Computed values

crystal & symmetry & system & functional & volume [Å³/atom] & experiment \\
\hline
Nb2VZn & No. 123 & - & r2SCAN+rVV10 & 15.7 & - \\
CaAuZn2 & R3m & - & mBEEF & 21.7 & - \\
As2Ga3P & No. 139 & - & GGA-PBEsol & 17.9 & - \\
PdPt5 & No. 10 & - & PET-OMat-S (machine-learned potential) & 15.5 & - \\
KAuP2 & Cm & - & r²SCAN & 26.2 & - \\
wurtzite CdS & P63mc & -1.5% uniaxial strain along [1-100] & HSE06 & 25.4 & unstrained CdS (P63mc): volume = 25.12 Å³/atom (diffraction) \\
TaAlRu3 & Cmcm & - & SevenNet-0 (machine-learned potential) & 14.7 & - \\
In2GaAlAs4 & Amm2 & - & LDA & 24.8 & - \\
As3CsMgZn3 & No. 25 & - & optB88-vdW & 24.8 & - \\
Cs2LiAgThO4 & Cm & - & HSE06 & 19.4 & - \\
Cl6Cu2InTl & No. 148 & - & r²SCAN & 27.7 & - \\
chalcopyrite copper aluminum selenide & - & under biaxial strain of -2% in the (100) plane & GGA-PBEsol & 20.9 & unstrained CuAlSe2 (I-42d): volume = 21.54 Å³/atom (diffraction) \\